Benchmark for parahilgardite (Ca2B5O9Cl·H2O)

Volume: expt.: 10.25 Å³/atom (diffraction) | calculated: r2SCAN 10.23 Å³/atom